* SnPb₂SrTe₃S (Pm), +2% [100] uniaxial strain: PBEsol (remark: doubtful) hole mass (harmonic mean over directions) 0.129 m_e
* C₁₀H₈BrN₃O₂ (P2₁/m), -2% biaxial strain parallel to (001): HSE06+D3(BJ) calculated smallest direct gap 3.276 eV
* Ba₃GeS₄ (P4/mmm): LDA electron effective mass 0.27 electron masses
* ZrHfSi₂C₄ (P3m1): PET-OMat-S (machine-learned potential) bulk modulus 159 GPa
* CsRb2MnO4 (I-4), on the lattice of CsRb2ReO4: HSE06 calculated band gap 3.59 eV
* TiHfGe₂O₈ (Imm2): HSE06 lattice constant a 6.383 Å, lattice constant b 6.485 Å, lattice constant c 6.000 Å, density 6.681 g/cm³, mean distance to the nearest neighbour 1.899 Å, shortest distance from Ge to its first shell of neighbours 1.858 Å
* Ga₃Co₈Fe₄Si (Pm3̄m): r²SCAN formation energy -0.33 eV per atom
* RuMoSi (Pnma): PBEsol formation energy -0.43 eV per atom
* triclinic CaGe₂O₅, -1.5% biaxial strain parallel to (001): PET-OMat-S (machine-learned potential) volume 11.6 Å³ per atom; vs measured: unstrained CaGe2O5 (P-1): volume 11.35 Å³/atom (diffraction)
* PdPt₅S₁₂ (C2/m), +1.6% [100] uniaxial strain: HSE06+D3(BJ) electron effective mass 0.34 electron masses
* C10H8N2 (P21/c): rSCAN (remark: doubtful) hole mass (harmonic mean over directions) 4.745 m_e
* TiNb₄TaC₃ (Cm): HSE06 density of states within about 0.2 eV of the Fermi level 0.249 states/eV per atom
* beta-NiAs₂: r²SCAN density of states within about 0.2 eV of the Fermi level 0.376 states/eV per atom
* MoC2 (P6/mmm), on the lattice of MoB2: PBEsol+DMFT calculated band gap 0.00 eV
* CdK₂Ge (Cmcm), P = 2 GPa: HSE06 calculated band gap 0.34 eV
* BiIn₄S₃ (I4/mmm), P = 3 GPa: r²SCAN volume 23.5 Å³ per atom
* Mn2Co2Pd2GaAl (P-4m2): HSE06 formation energy -0.63 eV per atom
* Cs2MoI3Br3 (P-3m1), +2% biaxial strain in the (0001) plane: HSEsol largest spin moment on one atom 1.790 μB
* Ag7Au2 (I4/mmm): PET-OMat-S (machine-learned potential) volume 17.8 Å³ per atom
* Ru₂MoW (P4/mmm): SevenNet-l3i5 (machine-learned potential) elastic constant C44 109.5 GPa, Poisson's ratio (Hill average) 0.386, longitudinal speed of sound in a polycrystal 5.197 km/s, transverse speed of sound in a polycrystal 2.240 km/s, elastic Debye temperature 305.7 K
* Ba₅Sb₂OSe (P4/mmm): HSE06 calculated smallest direct gap 1.166 eV, median energy of the optical transitions 4.362 eV
* GaAu₂Sc₃ (P4/mmm): PBEsol elastic constant C33 134.4 GPa, elastic constant C44 57.76 GPa, Poisson's ratio (Hill average) 0.326, longitudinal speed of sound in a polycrystal 4.250 km/s, transverse speed of sound in a polycrystal 2.157 km/s, elastic Debye temperature 271.2 K
* MgGe₂ZnO₄ (Pmm2): HSE06+D3(BJ) calculated band gap 0.92 eV
* montroydite (HgO) (Pnma), -1.6% [010] uniaxial strain: optB88-vdW calculated smallest direct gap 1.483 eV
* Bi₃Sb₂Te₂ (C2/m): PBEsol density of states within about 0.2 eV of the Fermi level 0.302 states/eV per atom
* LuTi2Ir2 (I4/mmm): PBEsol calculated band gap 0.00 eV
* PbPd₅Sb (P4/mmm): PET-MAD-S 1.6 (machine-learned potential) lowest optical phonon at the zone centre (negative if imaginary) 76.37 cm⁻¹
* Sn2BAs (Cmcm): PET-OMAD-S (machine-learned potential) (remark: without LO-TO splitting) highest zone-center phonon 1189 cm⁻¹
* Sn₈AuPt₃ (R3̄), P = 1.5 GPa: r²SCAN change in volume -1.572 %
* MnNF (Pmn2₁): MACE-MPA-0 (machine-learned potential) volume 11.8 Å³ per atom
* FeCo3 (P4/mmm), on the lattice of FeRu3: PBEsol calculated band gap 0.00 eV
* LaNiAl (C2/m): PBEsol density of states within about 0.2 eV of the Fermi level 0.494 states/eV per atom, shear modulus (Hill average) 35.92 GPa, Young's modulus (Hill average) 92.62 GPa, Poisson's ratio (Hill average) 0.289, longitudinal speed of sound in a polycrystal 4.433 km/s, transverse speed of sound in a polycrystal 2.413 km/s